According to DFT-HSE06, a (100) slab of Cs2CuAuBr6 (#139) (11.3 Å film) has a theoretical band gap E_g of 1.53 eV.
According to HSE12, a slab model of the (100) surface of Ni2AgSn (about 9 Å thick ({0001} on the underlying hexagonal axes)) has a near-Fermi-level density of states (DOS, window half-width ≈ 0.2 eV) of 0.386 states/eV per atom.
According to DFT-PBEsol, a slab model of the (010) surface of AgInTiS3 (about 8 Å thick (on the ordered crystal's own axes), with Hg for the outermost In) has a near-Fermi-level density of states (DOS, window half-width ≈ 0.2 eV) of 0.348 states/eV per atom.
According to DFT-HSE06, a neutral Pd vacancy in Pd2NiTe6 (#162) (27-atom cell, from the pure elements) (remark: doubtful: it includes the strain energy of another functional's geometry) has a formation enthalpy of 1.96 eV.
According to PET-OMAD-S (machine-learned potential), Cd substituting for Ti in L12 TiAl3 (Pm-3m) (1 in 8) has a substitution energy of 2.21 eV.
According to DFT-PBEsol, a neutral Co vacancy in ZrTaCo4 (#216) (24-atom cell, from the pure elements) has a formation enthalpy of 2.46 eV.
According to revTPSS, neutral B in an interstitial position in Be17Ta2 (#166) (38-atom cell) has a near-Fermi-level density of states (DOS, window half-width ≈ 0.4 eV) of 0.172 states/eV per atom.
At the PBEsol+DMFT level, a (110) slab of CrIr5 (#123) (3.8 Å film) shows a largest paramagnetic-state d-shell local moment at long times of 0.663 Bohr magnetons, a highest instantaneous on-site magnetic moment of the d electrons of 2.142 Bohr magnetons and a mass enhancement factor of 1.110.
At the DFT-r2SCAN level, LiAg3Ru2O6 (#12) shows a shortest interatomic distance d_min of 1.994 Å.
At the DFT-HSE06 level, a slab model of the (11-20) surface of In4NP3 (about 10 Å thick, with As for the outermost P) shows an ionisation energy of 5.42 eV.
Experiment gives Ge2SSe (alloy, Pnma) an ionisation energy of 5.6 eV (XPS). At the rev-vdW-DF2 level, a 2D form of Ge2SSe (#26) (4 layers) (remark: doubtful) shows an ionisation energy of 4.48 eV.
According to DFT-PBEsol, substitutional Bi on the Sn site in MgSnF6 (#148) (1 in 4) has a substitution energy of 2.86 eV.